First-principles data

- Pt3In7 intermetallic (Im-3m, #229), Hg at the In position (Hg_In) (4-fold site), x_Hg = 7.14%: PBEsol cell parameter a 9.452 angstrom, average bond length at the dopant site (4 nearest neighbors) 2.828 angstrom, relative change in mean atomic volume 0.072 %
- ordered ZnS0.5Te0.5 (P3m1, #156), I at the Te position (I_Te) (site 2 of 2), 1/8 substitution: PBEsol cell parameter a 4.064 angstrom, c-axis lattice parameter 13.31 angstrom, average bond length at the dopant site (4 nearest neighbors) 2.797 angstrom, relative change in mean atomic volume 1.341 %
- tantalum nitride (Ta3N5) (Cmcm, #63): PBEsol cell parameter a 3.881 angstrom, unit-cell parameter b 10.21 angstrom, c-axis lattice parameter 10.24 angstrom, density 10.03 g cm⁻³, average nearest-neighbor distance ⟨dNN⟩ 1.994 angstrom, separation of the closest pair of atoms 1.949 angstrom; vs observed: a = 3.893, b = 10.264, c = 10.264 Å (diffraction, on the paper's own axes), density = 9.85 g/cm³
- Hf5C2N3 (C2/m), P substituting for N (site 2 of 2), 1 in 9: PBEsol cell parameter a 5.636 angstrom, unit-cell parameter b 3.251 angstrom, c-axis lattice parameter 13.37 angstrom, average bond length at the dopant site (6 nearest neighbors) 2.453 angstrom, relative change in mean atomic volume 3.307 %
- cadmium manganese oxide (CdMnO2) (R-3m, #166), Bi at the Mn position (Bi_Mn), 1/7 substitution: PBE (remark: not the ground state) cell parameter a 3.311 angstrom, c-axis lattice parameter 16.38 angstrom, average bond length at the dopant site (6 nearest neighbors) 2.387 angstrom, relative change in mean atomic volume 4.700 %
- Sn (Fm-3m, #225): r2SCAN cell parameter a 4.785 angstrom, density 7.199 g cm⁻³, average nearest-neighbor distance ⟨dNN⟩ 3.383 angstrom, separation of the closest pair of atoms 3.383 angstrom; vs observed: Sn (white, tetragonal, I41/amd): density = 7.31 g/cm³ (298 K)
- In5GaAs3Sb3 (Pm): PBEsol cell parameter a 7.656 angstrom, unit-cell parameter b 4.404 angstrom, c-axis lattice parameter 10.82 angstrom, density 5.617 g cm⁻³, average nearest-neighbor distance ⟨dNN⟩ 2.648 angstrom, ∠(a, c) of the conventional cell 90.01 °
- KNaTiF6 (F-43m), Cs substituting for K, 1 in 4: PBE cell parameter a 8.483 angstrom, average bond length at the dopant site (12 nearest neighbors) 3.097 angstrom, relative change in mean atomic volume 2.456 %